Compound, Space group, System, Theory, Result, measured
Sc₂BiO₄Br(101), No. 123, 7.2 Å film, DFT-PBEsol, electron affinity 2.6 eV, -
TiNbCN, No. 160, "chlorine incorporated on the carbon sublattice (ClC), 14.3% Cl", DFT-PBEsol, density of states within about 0.4 eV of the Fermi energy 0.406 states/eV per atom, -
Cr₃Ge, No. 223, "vanadium incorporated on the chromium sublattice, 16.7% V", DFT-PBE, density of states within about 0.4 eV of the Fermi energy 0.707 states/eV per atom, -
alpha-SnO, -, "two-dimensional crystal, 3 layers", PBE+D3(BJ), electron affinity 3.8 eV, "SnO (P4/nmm): electron affinity = 3.8 eV (printed film about 4 nm thick, UPS)"
Al₂B₃As₅(11-20), No. 160, 7.2 Å film, PET-OMAD-S (machine-learned potential), γ_surf 0.7 J/m2, -
GaScN₂(11-20), No. 160, 8.3 Å film, DFT (LDA), valence band maximum below the vacuum level 4.3 eV, -
NaLi₃Ta₂Nb₂O₁₂, No. 8, -, DFT-PBE, avg. distance from Li to its 4 NNs 2.064 Å; avg. distance from Na to its 4 NNs 2.267 Å, -
RuAl, -, "(110) slab, about 11 Å thick", DFT-PBE, work function Φ 4.7 eV, -
trirutile MgSb₂O₆, -, -, DFT-PBEsol, VRH shear modulus G 96.25 GPa; VRH-averaged elastic modulus E 243.7 GPa; stiffness matrix element C11 229.6 GPa; stiffness matrix element C12 144.8 GPa; stiffness matrix element C13 113.0 GPa; stiffness matrix element C33 378.9 GPa, -
Mg₃Zn₅O₈, No. 8, "neutral magnesium-on-zinc antisite defect (MgZn) (site 2 of 4), 32-atom cell", DFT (r2SCAN), mean outward NN displacement Δr around the defect -0.011 Å; displacement d_max of the most displaced host atom 0.022 Å, -
Cd₃Se₂Te, No. 156, "antimony incorporated on the selenium sublattice (SbSe) (site 1 of 4), 8.33% Sb", DFT-PBEsol, lattice parameter along the a axis 4.399 Å; c-axis length 21.80 Å; mean dopant-site bond length (CN = 4) 2.740 Å; atomic volume change ΔΩ/Ω0 0.924 %, -
beta-Si₃N₄, -, "neutral nitrogen-site vacancy (VN) (site 1 of 2), 28-atom cell", PBE+D3, total spin moment ms of the cell 1 Bohr magnetons; largest local spin magnetic moment μ_spin 0.272 Bohr magnetons, -
InGaNAs, -, "(11-20) film, about 7 Å thick (on the ordered crystal's own axes), with Sb for the outermost As", HSEsol, electron affinity 4.4 eV, -
NbFeSb, F-43m, -, DFT-PBE, formation energy -0.3 eV per atom, -
Pb₂SSe(100), No. 129, 8.6 Å film, HSE06@PBE, calculated minimum direct energy gap 1.678 eV, "bulk PbS0.5Se0.5 (alloy, Fm-3m): band gap = 0.33 eV (300 K)"
half-Heusler TaRuSb, -, "neutral ruthenium-on-antimony antisite defect (RuSb), 24-atom cell", hybrid DFT (HSE06), total spin moment ms of the cell 1 Bohr magnetons; largest local spin magnetic moment μ_spin 0.785 Bohr magnetons, -